At the PET-MAD-S 1.6 (machine-learned potential) level, Al<sub>2</sub>BaS<sub>4</sub> in I422 shows a lowest zone-center optical phonon frequency (negative if imaginary) of 58.40 cm-1.

At the HSE06 level, InSc<sub>2</sub>YN in P4/mmm (remark: doubtful: it includes the strain energy of another functional's geometry) shows a ΔH<sub>f</sub> of -1.19 eV/atom.

At the LDA level, ZnPt<sub>2</sub> in Fd-3m shows a mean density of states in a window of roughly ±0.2 eV centred on E<sub>F</sub> of 1.017 states/eV per atom.

At the EAM (force field) level, Ag<sub>2</sub>Mo in Immm shows a lowest zone-center optical phonon frequency (negative if imaginary) of 86.22 cm-1.

According to r²SCAN, MnTlF<sub>6</sub> in R-3 has a speed of sound (shear waves, polycrystal) of 1.630 km s⁻¹ and a Debye temperature derived from elastic moduli of 216.0 K.

According to PBEsol+DMFT, LiAuMn in I4mm (using the MnAuAg cell parameters) has a maximum long-time d-shell magnetic moment in the paramagnetic phase of 3.853 μB and a largest instantaneous d-shell magnetic moment of 3.919 μB.

At the r²SCAN level, Ga<sub>7</sub>Sb<sub>3</sub>As<sub>4</sub> in R3m shows a ΔH<sub>f</sub> of -0.33 eV/atom.

At the r²SCAN level, SnLa<sub>2</sub>SrO<sub>6</sub> in R-3 shows a C<sub>13</sub> of 41.13 GPa, a C<sub>33</sub> of 144.2 GPa, a C<sub>44</sub> of 40.60 GPa, a Poisson's ratio (Voigt–Reuss–Hill average) of 0.282, an aggregate compressional wave velocity V<sub>P</sub> of 5.191 km s⁻¹ and a speed of sound (shear waves, polycrystal) of 2.858 km s⁻¹.

According to LDA, MgRhCo2C in P4/mmm has a total magnetic moment per atom of 0.17 Bohr magnetons per atom.

According to PBEsol+DMFT, CuCoMg<sub>2</sub>N<sub>2</sub> in Pmmm has a maximum long-time d-shell magnetic moment in the paramagnetic phase of 1.638 μB and a largest instantaneous d-shell magnetic moment of 1.917 μB.

As measured, C18H12N2O2 (P-1) has an optical gap of 2.1 eV (film, UV-Vis absorption onset). According to rVV10, C18H12N2O2 in P-1 has a calculated E<sub>g</sub>^dir of 1.144 eV.

According to HSE06, ZnCd5S2Te4 in P3m1 has a calculated E<sub>g</sub>^dir of 1.061 eV and a m<sub>h</sub>* (harmonic average over directions) of 0.319 m0.

According to PET-OMat-S (machine-learned potential), Co<sub>2</sub>W<sub>5</sub>CrMo<sub>4</sub> in C2/m has a compression modulus of 245 GPa.

As measured, Si (phase not stated) has a refractive index of 3.418 (single crystal, at 299792 nm, at 1 THz, float-zone, high resistivity). At the optPBE-vdW level, hexagonal diamond Si shows an onset energy of strong light absorption (abs. coeff. 10/μm) of 2.449 eV, an optical reflectance for 589 nm light of 40.48 %, a refractive index at 589 nm of 4.498, an extinction coefficient at 589 nm of 0.061, a refractive index at 193 nm of 0.852 and an extinction coefficient at 193 nm of 2.681.

At the r²SCAN level, Ir<sub>2</sub>LaGeSi in I4mm shows a mean density of states in a window of roughly ±0.2 eV centred on E<sub>F</sub> of 0.326 states/eV per atom.

Experimentally, NbS2 (P63/mmc) at ambient pressure has a band gap of 0 eV (a metal, no gap). At the HSE06+D3(BJ) level, 1T-NbS2 in P-3m1 (at 2 GPa) shows a calculated energy gap of 0.00 eV.

According to r²SCAN, Mn<sub>3</sub>Nb<sub>2</sub>Ta in I4/mmm (I4/mmm chemical order, 56% hetero-pairs) has a mean density of states in a window of roughly ±0.4 eV centred on E<sub>F</sub> of 0.315 states/eV per atom and an energy difference ΔE with respect to the P4/mmm ordered configuration of 0.439 meV per atom.

According to r²SCAN, PtMnS<sub>2</sub> in R-3m (spin polarisation off) (remark: doubtful: it includes the strain energy of another functional's geometry) has a total energy relative to the ferromagnetically initialized calculation of 942.0 meV per Mn atom.

According to HSE06, Hf<sub>2</sub>La<sub>2</sub>O<sub>5</sub>Se<sub>2</sub> in I4/mmm (biaxially strained by +1.5% in the (001) plane, cell otherwise fixed) has a calculated energy gap of 3.01 eV.

According to HSE06, Au<sub>3</sub>Y<sub>2</sub>Si in Pmm2 (remark: doubtful: it includes the strain energy of another functional's geometry) has a ΔH<sub>f</sub> of -0.85 eV/atom.

According to WC, AlScLa<sub>2</sub>O<sub>6</sub> in C2/m has a calculated E<sub>g</sub>^dir of 3.966 eV.

At the PET-OMat-S (machine-learned potential) level, Zn<sub>3</sub>Cd<sub>2</sub>MgTe<sub>6</sub> in Cm (remark: without LO-TO splitting) shows an ω<sub>max</sub>(Γ) of 257 cm-1.

According to r²SCAN, In<sub>4</sub>Pd<sub>5</sub>Ni in C2/m (using the NiAu<sub>5</sub>In<sub>4</sub> cell parameters) (remark: doubtful) has a mean density of states in a window of roughly ±0.2 eV centred on E<sub>F</sub> of 0.425 states/eV per atom.

At the PBEsol level, PdSrSb<sub>3</sub> in I4mm (remark: without LO-TO splitting) shows an ω<sub>max</sub>(Γ) of 161 cm-1.